Computed values

## Rb3Ti3O(PO4)3(P2O7) (space group No. 29)
r²SCAN0 results
theoretical least direct gap: 5.58 eV
experiment: band gap 3.54 eV (orthorhombic, UV-Vis diffuse reflectance)

## Ag2Nb(S2)(P2S6) (space group No. 62)
r²SCAN+rVV10 results
theoretical least direct gap: 1.89 eV

## rock salt LiCl (space group No. 225)
B3LYP results
theoretical least direct gap: 7.98 eV
experiment: band gap 9.4 eV (rock salt, mostly low-temperature values)

## LiCu3TiS4 (space group P-43m)
HSEsol results
theoretical least direct gap: 3.07 eV

## pyrite-type OsS2 (space group No. 205), on the r2SCAN structure
LAK results
theoretical least direct gap: 0.54 eV

## CsCl-type TlBr (space group No. 221)
PBE0 results
theoretical least direct gap: 3.29 eV
experiment: smallest direct gap 3.02 eV (CsCl structure, 4.2 K, X6+ to X6-)

## BiCdO2Cl (space group No. 11), on the r2SCAN+rVV10 structure
B3LYP results
remark: it relaxed far from the starting structure
theoretical least direct gap: 4.68 eV

## Ba2BiInSe5 (space group No. 36), on the r2SCAN+rVV10 structure
CAM-B3LYP results
theoretical least direct gap: 4.54 eV

## Tl4Nb2S11 (space group No. 2), on the r2SCAN+rVV10 structure
TASK results
theoretical least direct gap: 1.67 eV

## BaMnO3 (space group No. 186)
vdW-DF2 results
theoretical least direct gap: 1.98 eV

## Magnéli phase V5O9 (space group No. 2)
B3LYP results
theoretical least direct gap: 1.85 eV
experiment: band gap 0.2 eV

## antifluorite Mg2Ge
HSE06+D3 results
theoretical least direct gap: 2.05 eV
experiment: smallest direct gap 1.64 eV (antifluorite, E0 transition at k = 0, tentative assignment, electroreflectance)

## cubic Y2O3 (space group Ia-3), on the r2SCAN structure
G0W0 from r²SCAN results
theoretical least direct gap: 6.23 eV
experiment: band gap 5.6 eV (cubic)

## antifluorite Na2Se (space group Fm-3m), on the r2SCAN+rVV10 structure
G0W0 from r²SCAN results
theoretical least direct gap: 4.22 eV

## alpha-MgH2 (space group P42/mnm)
r²SCANh results
theoretical least direct gap: 5.94 eV

## Ruddlesden-Popper Sr2TiO4, on the r2SCAN structure
CAM-B3LYP results
theoretical least direct gap: 6.74 eV

## CsYTe3O8 (space group R-3), on the r2SCAN structure
G0W0 from r²SCAN results
theoretical least direct gap: 5.40 eV

## BiO(IO3) (space group No. 29)
r²SCANh results
theoretical least direct gap: 3.93 eV

## RbTbSe2 (space group No. 166)
rVV10 results
remark: 4f levels left out
theoretical least direct gap: 2.48 eV

## RbPSe6 (space group No. 29), on the r2SCAN+rVV10 structure
HLE17 results
theoretical least direct gap: 2.03 eV

## Ru2VSi (space group Fm-3m)
r²SCAN0 results
theoretical least direct gap: 1.86 eV

## AlBr3 (space group No. 14)
DFT (PBEsol) results
remark: it relaxed far from the starting structure
theoretical least direct gap: 4.09 eV

## γ-Ag2WO4, on the r2SCAN structure
r²SCAN0 results
theoretical least direct gap: 4.36 eV
experiment: band gap 3.21 eV (powder, diffuse reflectance)

## zircon-type TmPO4
HSEsol results
remark: 4f levels left out
theoretical least direct gap: 8.20 eV

## spinel ZnCr2Se4
HSEsol results
theoretical least direct gap: 1.16 eV
experiment: optical gap 1.28 eV (spinel, absorption edge)

## rock salt BaSe (space group No. 225), on the r2SCAN+rVV10 structure
QSGW with the vertex results
theoretical least direct gap: 3.96 eV
experiment: smallest direct gap 3.66 eV (NaCl type, single crystal, 2 K, direct gap at X point)

## RbAg2SbS4 (space group No. 154), on the r2SCAN+rVV10 structure
r²SCANh results
theoretical least direct gap: 1.79 eV

## KEuSiS4 (space group No. 4)
B3LYP results
theoretical least direct gap: 1.28 eV
experiment: band gap 1.72 eV

## ilmenite NiTiO3, on the r2SCAN+U structure
G0W0 from r²SCAN+U results
theoretical least direct gap: 4.32 eV

## NaCl-type YbSe
B3LYP results
theoretical least direct gap: 2.05 eV

## Ba2TbNbO6 (space group No. 87)
PBE0 results
remark: 4f levels left out
theoretical least direct gap: 5.41 eV

## zinc blende InP (space group No. 216), on the r2SCAN+rVV10 structure
evGW0 results
theoretical least direct gap: 1.51 eV
experiment: band gap 1.34 eV (298 K)